| Crystal | Symmetry | System | Method | Remark | Result | expt. |
|---|---|---|---|---|---|---|
| Ca-Rh-In compound Ca₂RhIn₈ | P4/mmm | - | DFT (PBEsol) | - | DOS within ~0.4 eV of E_F 0.412 states/eV per atom | - |
| plumboselite (Pb3SeO5) | Cmc21 | sheet, 2 layers | HSE06 hybrid DFT | - | ionization energy 5.91 eV | - |
| Au-Ag-In compound Au₃Ag₆In₂ | - | (001)-oriented film, around 10 Å in thickness, indices relative to the ordered structure's axes, outermost Ag exchanged for Bi | DFT-LDA | doubtful | work function Φ 4.23 eV | - |
| TiAl2 | P63/mmc | (10-10) surface, 13.2 Å film | HSEsol | - | work function Φ 4.10 eV | - |
| strontium gold tin germanide Sr₂Au₃Sn₄Ge | P4̄m2 | neutral interstitial Au (Auᵢ), vs. pure elements, 30 atoms/cell | optB86b-vdW | doubtful: it includes the strain energy of another functional's geometry | E_form 1.04 eV | - |
| lead bismuth selenide PbBi₂Se₄ | C2/m | - | GFN1-xTB (tight binding) | - | volume per atom 25.8 Å³/atom | - |
| Mg-Y-Au compound MgYAu₂ | Fm3̄m | In at the Mg position (In_{Mg}), 1 out of 8 | r2SCAN meta-GGA | - | substitution energy 0.04 eV | - |
| ThBrCl | P2₁/m | two-dimensional (2D) nanosheet, 1 monolayer | rVV10 | - | DOS within ~0.2 eV of E_F 0.498 states/eV per atom | - |
| Ir-Pt-Pd compound IrPt₄Pd₃ | I4/mmm | (100) face, film 7.8 angstroms in thickness | DFT (PBEsol) | - | work function Φ 5.50 eV | - |
| SrRh2Sn2 | P4/nmm | neutral Rh vacancy (5-fold site), 30-atom cell, from the pure elements | r²SCAN+D3(BJ) | - | E_form 1.20 eV | - |
| Ga2AlN3 | P31m | - | HSE06 hybrid DFT | - | calculated width of the largest electronic gap close to E_F 3.927 eV; calculated HOMO-LUMO gap 3.927 eV | Ga2AlN3 (alloy, P63mc): band gap = 4.09 eV (film, photoluminescence peak) |
| 3R-InSe | - | Nb at the In position (Nb_{In}) (site 2 of 2), 1 out of 14 | r²SCAN0 | - | calculated width of the largest electronic gap close to E_F 2.114 eV; calculated HOMO-LUMO gap 2.114 eV; net magnetic moment of the simulation cell (spin only) 2 μ_B; maximum site-projected spin moment 1.391 μ_B | undoped InSe (γ, R3m): band gap = 1.29 eV |
| Ni-Cu-Ga compound Ni₃Cu₂Ga | Cmmm | (100) face, film 7.3 angstroms in thickness | HSE06 hybrid DFT | - | work function Φ 4.70 eV | - |
| RhCo3 | Pm-3m | (311) surface, 5.4 Å film | BLYP | doubtful: it includes the strain energy of another functional's geometry | specific surface energy 1.81 J/m2 | - |
| Mg4Co | C2/c | (001) surface, 15.6 Å film | HSE06 hybrid DFT | - | DOS within ~0.2 eV of E_F 0.337 states/eV per atom; spin polarization P close to the Fermi level -1.72 %; maximum site-projected spin moment 1.734 μ_B | - |
| gersdorffite (NiAsS) | P2₁3 | neutral Ni-on-As antisite defect (Ni_{As}), vs. pure elements, 24 atoms/cell | HSE06 hybrid DFT | doubtful: it includes the strain energy of another functional's geometry | E_form -1.44 eV | - |
| Sc6PtSn2 | P31m | - | r²SCAN+SOC | - | DOS within ~0.4 eV of E_F 1.137 states/eV per atom | - |
| MgZnO2 | P-4m2 | (100) surface, 11.3 Å film | r²SCAN+D3(BJ)-ATM | - | ionization energy 5.75 eV | - |
| W2SSe3 | P3m1 | Cr substituting for W (site 4 of 4), 1 in 12 | r²SCAN+rVV10 | - | substitution energy 0.63 eV | - |
| Na₄Lu₄SeS₇ | R3m | - | HSEsol | doubtful: it includes the strain energy of another functional's geometry | alloy formation enthalpy from the R3̄m parent compounds NaLuSe₂ and NaLuS₂ 3.723 meV atom⁻¹ | - |
| La2PdO2 | I4/mmm | (101) surface, 11.3 Å film | DFT (PBEsol) | - | specific surface energy 0.59 J/m2 | - |
| vanadium cobalt silicide VCoSi | R3̄m | Mn at the Co position (Mn_{Co}) (next to 2 Si and 6 V), with 12.5% manganese | r²SCAN+rVV10 | doubtful: the moment doesn't fit the electron count, so bands are partly filled on this k-mesh | net magnetic moment of the simulation cell (spin only) 1.255 μ_B; maximum site-projected spin moment 0.374 μ_B | - |
| In₂Ga₃AsSb₄ (100) surface | Imm2 | film 4.4 angstroms in thickness | r2SCAN meta-GGA | - | electron affinity 3.91 eV | - |
| AgCrP₂S₆ | P2/c | - | rVV10 | not the ground state | electron band mass 1.67 m_0 | - |
| BaScAuSe3 | P21/m | (010) surface, 6.1 Å film | HSE06 hybrid DFT | - | calculated smallest valence-to-conduction band gap at the same k-point 1.839 eV | - |
| Cd₃Hg₂SeTe₄ | R3m | neutral Cd vacancy (V_{Cd}) (next to 1 Se and 3 Te), vs. pure elements, 40 atoms/cell | r2SCAN meta-GGA | - | E_form 2.66 eV | - |
| CuAu-ordered CuInS₂ | - | Hg at the In position (Hg_{In}), 1 out of 8 | DFT (PBEsol) | - | substitution energy 1.11 eV | - |
| V2Pt | Fmmm | (001) surface, 11.7 Å film | optB88-vdW | doubtful: it includes the strain energy of another functional's geometry | specific surface energy 3.47 J/m2 | - |
| orthorhombic AgAlO₂ | - | Ni at the Al position (Ni_{Al}), 1 out of 8 | mBEEF | - | calculated width of the largest electronic gap close to E_F 1.163 eV; calculated HOMO-LUMO gap 1.163 eV | AgAlO2 (Pna21): optical gap = 2.8 eV (give or take 0.1, at an unstated temperature, by diffuse reflectance, on a powder) |
| MgFe4Rh5 | P4/mmm | (110) surface, 4.2 Å film | DFT-LDA | - | work function Φ 4.72 eV | - |
| HfSn₂GeO₈ (010) surface | Cmmm | film 10.0 angstroms in thickness | HSE06 hybrid DFT | - | ionization energy 8.31 eV | - |
| NbC2 | P63/mmc | - | DFT (PBEsol) | - | volume per atom 9.0 Å³/atom | - |